1. NbVCN [P3m1]: r2SCAN basal-plane resistivity due to electron-phonon scattering at 300 K 27.62 uOhm cm, phonon-limited resistivity along the c axis at 300 K 31.86 uOhm cm, electron-phonon coupling constant λ 0.598, electron MFP at 300 K 3.957 nm
2. Heusler ZrCu2Al [Fm-3m]: PBE DOS within ~0.2 eV of EF 0.309 states/eV per atom, average Fermi velocity 7.268 10⁵ m/s
3. rock-salt InTe, -2% biaxial strain in the (111) plane: CHGNet 0.3.0 (machine-learned potential) volume 31.0 Å^3/atom; vs measured: unstrained InTe (Fm-3m): volume = 29.22 Å³/atom (diffraction)
4. GaBAsSb [R3m], +0.8% biaxial strain in the (0001) plane: PBEsol volume 20.5 Å^3/atom
5. ZrWSi [P3m1]: PBEsol θD from the mean sound velocity 252.5 K
6. Ga2Au [Fm-3m]: PW91 DOS within ~0.2 eV of EF 0.310 states/eV per atom, average Fermi velocity 11.19 10⁵ m/s
7. WSiC2 [P-4m2]: LDA volume 11.4 Å^3/atom
8. GaAlN2 [R3m], -0.8% biaxial strain in the (0001) plane: r2SCAN volume 10.8 Å^3/atom